Computed values

## rhombohedral TaBiBa2O6, -1% biaxial strain in the (0001) plane
PBE results
volume: 16.1 Å^3/atom

## Al6MoTi [P4/mmm]
EAM (force field) results
remark: doubtful: it relaxed to a cell whose proportions differ from the given one's by over 8%
volume: 17.0 Å^3/atom

## Sc5In2N7 [C2/m], C2/m order with 48% unlike pairs
PBE results
volume: 11.9 Å^3/atom

## Bi4ZnNiLa2 [P-4m2], at 4 GPa
PET-OMat-S (machine-learned potential) results
volume: 25.4 Å^3/atom

## GaSc2Y3N6 [Cm]
PBEsol results
volume: 12.5 Å^3/atom

## Th2SbN2 [I4/mmm], -2% biaxial strain in the (001) plane
PBEsol results
volume: 21.4 Å^3/atom
lab value: unstrained Th2SbN2 (I4/mmm): volume = 22.25 Å³/atom (diffraction)

## monoclinic Nb6C5 [C2/m]
PBEsol results
volume: 11.9 Å^3/atom
lab value: volume = 12.00 Å³/atom (diffraction)

## SnSiO4 [Cmmm], -3% biaxial strain in the (001) plane
PBE+D3(BJ) results
volume: 9.8 Å^3/atom

## WBa3O6 [R-3], +0.8% biaxial strain in the (0001) plane
CHGNet 0.3.0 (machine-learned potential) results
volume: 19.4 Å^3/atom

## tetragonal SiS2 [I-42d], -0.8% biaxial strain in the (001) plane
PET-OMAD-S (machine-learned potential) results
volume: 21.6 Å^3/atom
lab value: unstrained SiS2 (I-42d): volume = 21.34 Å³/atom (diffraction)

## B32 AlLi
MS2 results
volume: 15.8 Å^3/atom

## AlGaN2 [P3m1], P3m1 order with 33% unlike pairs
revPBE results
volume: 11.6 Å^3/atom

## PbSnSi [P3m1]
PBE results
volume: 28.4 Å^3/atom

## PbSi3C2Ge2 [Cmm2]
PBE results
volume: 17.4 Å^3/atom

## Cu2Co [P-3m1]
MACE-MPA-0 (machine-learned potential) results
volume: 11.6 Å^3/atom

## BiRu3Hf3AsP [P-6], at 5 GPa
PET-OMat-S (machine-learned potential) results
volume: 16.8 Å^3/atom

## Al3P2As [P3m1], -1.5% uniaxial strain along [0001]
GFN1-xTB (tight binding) results
volume: 21.3 Å^3/atom

## InScN2 [P3m1]
SevenNet-l3i5 (machine-learned potential) results
volume: 15.3 Å^3/atom

## CuO [P63/mmc], +1% biaxial strain in the (0001) plane
PBE+D3(BJ) results
volume: 12.7 Å^3/atom
lab value: unstrained CuO (C2/c): volume = 10.13 Å³/atom (diffraction)

## Sr2CuWO6 [I4/m], +3% uniaxial strain along [100]
SevenNet-0 (machine-learned potential) results
volume: 13.1 Å^3/atom
lab value: unstrained Sr2CuWO6 (I4/m): volume = 12.32 Å³/atom (diffraction)

## CoAg [P-6m2], no spin
revPBE results
volume: 14.5 Å^3/atom

## In5NP2As2 [R3m]
PBE results
volume: 25.5 Å^3/atom

## AlNi2W [Fm-3m]
PET-OMat-S (machine-learned potential) results
volume: 12.9 Å^3/atom

## NiRuGe2 [Pmc21], -1.2% biaxial strain in the (001) plane
PBEsol results
volume: 13.6 Å^3/atom